{"compound": "AlB2-type tungsten diboride", "space_group": "P6/mmm, no. 191", "method": "optB88-vdW", "density of states within about 0.2 eV of the Fermi level [states/eV per atom]": 0.494, "mean Fermi velocity [10⁵ m/s]": 6.832}
{"compound": "NaAgCaSnS4", "space_group": "I-4, no. 82", "method": "DFT-r2SCAN", "volume [Å³ per atom]": 27.0}
{"compound": "Rb2SCl4I2", "space_group": "I4/mmm, no. 139", "method": "DFT-HSE06", "calculated band gap [eV]": 1.79}
{"compound": "NaLi4NBr2", "space_group": "R-3m, no. 166", "method": "DFT-PBEsol", "elastic constant C13 [GPa]": 17.30, "elastic constant C33 [GPa]": 63.25, "elastic constant C44 [GPa]": 23.41, "Poisson's ratio (Hill average)": 0.244, "longitudinal speed of sound in a polycrystal [km/s]": 4.641, "transverse speed of sound in a polycrystal [km/s]": 2.699}
{"compound": "Ti-Ir-Cu compound TiIrCu4", "space_group": "F-43m, no. 216", "method": "DFT-HSE06", "formation energy [eV per atom]": -0.13}
{"compound": "Zn7S3Te4", "space_group": "Imm2, no. 44", "system": "shear strain of +4.5% between the [001] and [100] directions", "method": "DFT-PBEsol", "lowest optical phonon at the zone centre (negative if imaginary) [cm⁻¹]": 36.43}
{"compound": "LaAlSeS", "space_group": "Pm, no. 6", "method": "DFT-r2SCAN", "formation energy [eV per atom]": -1.59}
{"compound": "Pd-Ni compound Pd4Ni", "space_group": "C2/m, no. 12", "method": "DFT (LDA)", "remark": "doubtful", "net magnetic moment [μB per atom]": 0.39}
{"compound": "gold copper tin antimonide Au2Cu2SnSb", "space_group": "I4mm, no. 107", "system": "+2% isotropic strain within the (001) plane", "method": "DFT-PBEsol", "volume [Å³ per atom]": 18.3}
{"compound": "Zr2Co", "space_group": "I4/mmm", "experimental value": "Zr2Co (I4/mcm): volume 18.62 Å³/atom (diffraction)", "method": "EAM (force field)", "volume [Å³ per atom]": 18.3}
{"compound": "potassium lithium beryllium telluride KLiBeTe2", "space_group": "P3m1, no. 156", "method": "DFT-r2SCAN", "volume [Å³ per atom]": 27.2}
{"compound": "ZnHgSn2P3Sb", "space_group": "P1, no. 1", "method": "DFT-r2SCAN", "calculated band gap [eV]": 0.25}
{"compound": "wurtzite magnesium telluride", "space_group": "P63mc, no. 186", "system": "shear strain of +3% between the [11-20] and [1-100] directions", "experimental value": "unstrained MgTe (β, wurtzite, P63mc): static permittivity 6.1", "method": "DFT-r2SCAN", "static dielectric constant": 7.3}
{"compound": "ruthenium copper phosphide RuCuP", "space_group": "F-43m, no. 216", "method": "DFT-r2SCAN", "density [g/cm³]": 8.076, "mean distance to the nearest neighbour [Å]": 2.355, "lattice constant a [Å]": 5.439, "mean distance from the Cu site to its 4 nearest neighbours [Å]": 2.355}
{"compound": "Ga4BAs5", "space_group": "I-4m2, no. 119", "system": "[100] axis strained uniaxially by +2%", "method": "DFT-HSE06", "lowest optical phonon at the zone centre (negative if imaginary) [cm⁻¹]": 65.64}
{"compound": "Y2MnRe3Al4C2", "space_group": "Fmmm", "method": "r2SCAN+rVV10", "formation energy [eV per atom]": -0.33}